We ran DFT-PBEsol on the CeIr2P2(100) surface (P4/nmm) (t_film = 4.1 Å) and found that its average nearest-neighbor distance is 2.408 Å, its film thickness measured between the outermost atomic centers is 2.592 Å and its shortest interatomic distance is 2.294 Å.

When a neutral Li interstitial in FeCr2O4 (Fd-3m) (28-atom cell) is calculated with DFT-PBEsol, the electronic density of states near the Fermi level (within about 0.4 eV) is 0.256 states/eV per atom, the spin polarization near EF is 80.94 %, the total magnetic moment per cell is 8.999 μB and the maximum site-projected spin moment is 2.930 μB.

We ran DFT-PBE on the (110) surface of CoNiSi2 (Pmm2) (8.7 Å film) and found that its E_vac − EF is 4.88 eV.

In the lab, GeSe (Pnma) shows an electron affinity of 4.27 eV (ionisation energy less the band gap). When a sheet of alpha-GeSe (Pnma) (1 layer) is calculated with HSE06@PBE, the EA is 3.14 eV.

Experiment gives CaTiO3 (Pnma) a volume of 11.18 Å³/atom (298 K, diffraction). When cubic CaTiO3 (Pm-3m) is calculated with DFT-PBE, the V/N is 11.8 Å^3/atom.

We ran DFT-r2SCAN on a Va_O⁰ center (site 4 of 8) in ordered Mg0.25Zn0.75O (P3m1) (48-atom supercell, referenced to the pure elements) and found that its formation energy E_f is 5.88 eV.

When a film with its surfaces parallel to the (110) planes of BeOs2Si (thickness t ≈ 8 Å (ordered-cell indices)) is calculated with DFT-PBE, the E_vac − EF is 4.96 eV.

We ran DFT-PBE on Ta3Sb (Pm-3n) and found that its electronic density of states near the Fermi level (within about 0.4 eV) is 0.474 states/eV per atom.

When the (110) surface of GaAs (F-43m) is measured, the ionisation energy is 5.5 eV (zinc blende, single crystal, (110) face, cleaved in UHV). When the (110) surface of zinc-blende GaAs (F-43m) (10.0 Å film) is calculated with revTPSS, the VBM depth below vacuum is 4.94 eV.

We ran DFT-PBE on the In2PBi(11-20) surface (R3m) (t_film = 4.4 Å) and found that its E_surf is 0.26 J m-2.

We ran r2SCAN+D3(BJ) on NaLiCO3 (C2/m) and found that its CBM effective mass is 0.68 m₀.

We ran DFT-PBEsol on a B_N center in Hf3CN2 (P-3m1) (1 out of 8) and found that its electronic density of states near the Fermi level (within about 0.4 eV) is 0.228 states/eV per atom.